First-principles data

DFT (PBEsol) run on tetragonal ordered Sc0.5Ga0.25Al0.25N [I-4], +2.4% biaxial strain parallel to (001) finished: elastic strain energy = 4.402 meV per atom, average in-plane stress (tensile positive) = 2.187 GPa
WC run on cubic ScPtNiSn [F-43m] finished: ΔEf = -0.8 eV per atom
HISS run on SeO2 [P42/mbc], -3% biaxial strain in the (001) plane, other dimensions held finished: calculated smallest direct gap = 6.021 eV
DFT (PBEsol) run on triclinic ordered ZnSn0.5Si0.5Sb0.5P1.5 [P1] (remark: doubtful) finished: conduction-band effective mass = 0.32 m₀
B3LYP run on GeSiC2 [R3m], +1% uniaxial strain along [0001] finished: calculated band gap Eg = 1.8 eV
r2SCAN meta-GGA run on tetragonal In3SbSe2 [I4/mmm], under uniaxial strain of +2.4% in the [110] direction finished: atomic volume = 27 Å3/atom
SevenNet-0 (machine-learned potential) run on InAlPSb [R3m] finished: atomic volume = 28 Å3/atom
DFT (PBEsol) run on hcp Ru [P63/mmc], +3% strain along the [0001] axis, no transverse cell relaxation finished: calculated band gap Eg = 0.0 eV [experiment: unstrained Ru (P63/mmc): band gap 0 eV (a metal, no gap)]
HSE06 hybrid DFT run on monoclinic Hf4CO [P2/m] (remark: without LO-TO splitting) finished: ω_max(Γ) = 594 cm-1
DFT (PBEsol) run on FeCu5Pt2 [I4/mmm] (remark: not the ground state) finished: mean density of states in a window of roughly ±0.4 eV centred on EF = 0.578 states/eV per atom, spin polarization near EF = -48.81 %, isotropic shear modulus μ (Hill approximation) = 76.23 GPa, E_VRH = 202.8 GPa, highest Γ-point phonon frequency of the simulation cell = 259.8 cm-1, largest single-site spin moment (m_max) = 3.007 μ_B
optPBE-vdW run on tetragonal ordered CuIn0.5Ga0.5 [P4/mmm], using the Ir2InGa cell parameters finished: mean density of states in a window of roughly ±0.2 eV centred on EF = 0.361 states/eV per atom, Fermi-surface average of vF = 10.18 10⁵ m/s
DFT (PBEsol) run on GdScO3 [Pnma] finished: longest Gd bond length in the first coordination shell = 2.850 Å